First-principles data

AlSn2PO6 in P-31c; HSE06; computed direct gap E_g^dir: 3.80 eV
Hg2CdSe3 in Imm2; r2SCAN+rVV10; density ρ: 7.21 g/cm^3; E_hull (compound itself excluded from the hull): 20 meV/atom; energy of cohesion: 2.21 eV atom⁻¹
Sr3SiO5 in P4/ncc, no spin; r2SCAN; density ρ: 4.72 g/cm^3; energy of cohesion: 5.91 eV atom⁻¹
Na2CuMgF6 in P21/c; r2SCAN (remark: the magnetic order is undecided); total magnetic moment per atom: 0.10 μ_B/atom
V3Cr2C2H4 in I4/mmm, no spin; PBE; shear modulus of elasticity: 126 GPa; Young's modulus: 320 GPa
MnFe2O2F4 in P4_2/mnm; r2SCAN+U; largest altermagnetic splitting between spin-up and spin-down bands: 0.47 eV; average altermagnetic spin splitting: 0.179 eV; energy of the lowest non-altermagnetic order relative to the lowest altermagnetic order: 17.6 meV per magnetic atom
Hg2AsBr in Pmma; HSE06+D3; computed E_gap: 1.21 eV
ZnScGaO4 in R3m; HSE06; computed E_gap: 4.21 eV
FeF3·2H2O in C2/m; r2SCAN+U+rVV10; average volume per atom: 9.3 Å3/atom
CsCuSe in Cmcm; HSE06+D3; E_f: -0.77 eV atom⁻¹
Y2Br3 in C2/m; r2SCAN+D4; total magnetic moment per atom: 0.00 μ_B/atom
CuAl2Cl8 in P2_1/c; r2SCAN; average volume per atom: 27.7 Å3/atom [measured: volume = 27.25 Å³/atom (diffraction)]